Crystal & Symmetry & System & Method & Volume in RPBE [Å³ per atom] & Formation energy in RPBE [eV per atom] & observed \\
\hline
Mg3Hg2Se5 & I-4m2 & compare: mixture & RPBE & 29.44 & -0.748 & - \\
beta-Mg2SiO4 & - & compare: structure & RPBE & 10.23 & -2.576 & volume 9.63 Å³/atom (diffraction), formation enthalpy -2142 kJ/mol (β, 298 K, assessed from calorimetry and phase equilibria) \\
Ga2Hf5N3 & R-3m & compare: mixture & RPBE & 15.15 & -1.074 & - \\
Ti11B24As & R-3m & compare: mixture & RPBE & 8.87 & -0.835 & - \\